First-principles data

DD-r²SCANH predicts that sodium replacing silver in AgNCO (Cmcm, #63) (12.5% Na-doped) has a calculated largest gap near EF of 4.554 eV and a calculated energy gap between occupied and unoccupied states of 4.554 eV. In the lab, undoped AgNCO (Cmcm) shows an optical gap of 4.0 eV (optical).